According to r2SCAN+rVV10, the (112) surface of YRu2SiC (Cmcm) has a workfunction of 4.19 eV.
At the r²SCAN level, the Zr2V3Si4(101) surface (#14) shows a workfunction of 3.84 eV.
At the HSE level, BaSn3O7 (#190) shows a calculated smallest valence-to-conduction band separation at the same k-point of 2.75 eV and a volumetric mass density of 6.40 g cm⁻³.
According to r2SCAN+rVV10, Ba(SCN)2 (C2/c) has a V/N of 20.8 Å³/atom. Experimentally, it has a volume of 21.29 Å³/atom (diffraction).
According to r²SCAN, Mg3ZnO4 (R-3m) has a V/N of 9.4 Å³/atom.
At the r²SCAN level, the (111) surface of Ag2CuSbTe4 (I-42m) shows a surface energy per unit area of 0.27 J/m².
According to r²SCAN, the K2Au3(001) surface (#71) has a surface energy per unit area of 0.27 J/m².
At the r²SCAN level, Pr2NdSi2 (#127) shows a formation enthalpy of -0.70 eV atom⁻¹.
According to r²SCAN, ordered TaTe0.5S1.5 (#11) has a volumetric mass density of 7.04 g cm⁻³, a signed distance to the hull of all other phases (positive above) of 49 meV atom⁻¹, a cohesion energy of 5.47 eV atom⁻¹ and a Fermi-level density of states of 0.26 per eV per atom.
According to r2SCAN+rVV10, Cu2HgSiTe2Se2 (#5) has an equilibrium morphology flatness of 1.25 and an area-weighted mean surface energy from the Wulff construction of 0.492 J/m².
According to r2SCAN+rVV10, Ag2HgSiTe4 (I-4) has a K0 of 47 GPa.
At the r2SCAN+rVV10 level, Sc5Sb4S (#166) shows an area-weighted mean surface energy from the Wulff construction of 0.72 J/m², an equilibrium morphology flatness of 1, an elongation of the Wulff shape of 1.01, an equilibrium crystal shape (ECS) sphericity Ψ of 0.82 and a formation energy of a 5 nm nanoparticle of -1.141 eV atom⁻¹.
According to HSE, CaAl2Se4 (#70) has a formation enthalpy of -1.37 eV atom⁻¹.
At the r2SCAN+rVV10 level, HgCdPI (#51) shows a V/N of 31.2 Å³/atom.
According to GGA-PBEsol, ScPt2In2 (#164) has a K0 of 129 GPa.
At the r2SCAN+rVV10 level, MnMo7S16 (Amm2) shows a G-modulus of 34 GPa and a Young modulus of 86 GPa.
According to r²SCAN, LaAu4Ge2 (#65) has a formation enthalpy of -0.46 eV atom⁻¹.
According to r²SCAN, the Ti2Zn2Al(111) surface (#65) has a surface energy per unit area of 1.67 J/m².
At the HSE level, CuGaSiSe4 (I-4) shows a calculated smallest valence-to-conduction band separation at the same k-point of 2.66 eV, a calculated Eg^SOC of 2.57 eV, a volumetric mass density of 4.80 g cm⁻³ and a signed distance to the hull of all other phases (positive above) of 18 meV atom⁻¹. Experiment gives CuGaSiSe4 (tetragonal) a density of 4.74 g/cm³.
At the r2SCAN+rVV10 level, LiSnSbSe3 (P21/c) shows a calculated band-gap energy of 0.30 eV.
At the HSE level, Rb4OBr2 (#189) shows a calculated smallest valence-to-conduction band separation at the same k-point of 2.64 eV.
According to r2SCAN+rVV10, Hf4MoN4 (#87) has an elongation of the Wulff shape of 1.01, an equilibrium morphology flatness of 1, a Wulff area fraction of the main facet family of 58 %, an area-weighted mean surface energy from the Wulff construction of 2.23 J/m², a formation energy of a 5 nm nanoparticle of -1.410 eV atom⁻¹ and an equilibrium crystal shape (ECS) sphericity Ψ of 0.85.
At the r2SCAN+rVV10 level, the RhAu8(411) surface (#139) shows a surface energy per unit area of 1.42 J/m².
According to r²SCAN, NaNb6Se8 (P-3) has a net magnetization of 0.00 μB/atom.
At the r²SCAN level, LiSrN (P42/mmc) shows a K0 of 58 GPa.
At the HSE level, La2MoO6 (#121) shows a calculated smallest valence-to-conduction band separation at the same k-point of 5.31 eV, a calculated Eg^SOC of 5.17 eV, a volumetric mass density of 5.26 g cm⁻³ and a signed distance to the hull of all other phases (positive above) of 63 meV atom⁻¹. Experiment gives it a band gap of 3.65 eV (powder, absorption edge from reflection spectrum).
At the the study of adsorption in HSE06+D4 (starting from r2SCAN's structures) level, the (110) surface of Zr2N (P42/mnm) shows an energy of adsorption of hydrogen from D4-corrected HSE06 of -1.30 eV, an energy of adsorption of chlorine from D4-corrected HSE06 of -3.49 eV and a ΔE_H* − ΔE_Cl* at the HSE06-D4 level of 2.19 eV.
At the HSE level, niningerite (magnesium sulfide) shows a calculated band-gap energy of 3.82 eV.
At the r2SCAN+rVV10 level, Ba3Nb2O7 (#139) shows a calculated band-gap energy of 0.00 eV.
According to r²SCAN, ScMoO4 (#13) has a net magnetization of 0.00 μB/atom.
At the r²SCAN level, CaNi3Zn2 (P6/mmm) shows a K0 of 114 GPa.
At the HSE level, ScSiTe3 (#162) shows a calculated band-gap energy of 1.24 eV.